r2SCAN run on Zr₇N₈ in Fm3̄m finished: volume = 12.7 Å³/atom
r2SCAN run on CaZr₆₃ in Im3̄m finished: volume = 23.4 Å³/atom
r2SCAN run on SrPdSi in P63/mmc finished: volume = 23.6 Å³/atom
r2SCAN run on rock-salt hafnium carbide in Fm3̄m, spin polarisation off finished: volume = 12.5 Å³/atom
r2SCAN run on Pd₃₂Be in Pm3̄m, spin polarisation off finished: volume = 14.8 Å³/atom
r2SCAN+rVV10 run on Zn₃PI₂Br in Pm finished: volume = 27.8 Å³/atom
r2SCAN+rVV10 run on HgGeSb2 in I-42d finished: volume = 31.0 Å³/atom
HSEsol run on MgV2O6 in C2/m finished: volume = 12.8 Å³/atom [experiment: volume = 11.28 Å³/atom (diffraction)]
r2SCAN run on L10 VPt finished: volume = 14.2 Å³/atom [experiment: volume = 14.08 Å³/atom (diffraction)]
r2SCAN run on Ru₃Ge in P4/mmm finished: volume = 13.7 Å³/atom
r2SCAN+rVV10 run on TiGe in Pnma finished: volume = 15.8 Å³/atom
r2SCAN+rVV10 run on ScTi in P6̄m2 finished: volume = 20.7 Å³/atom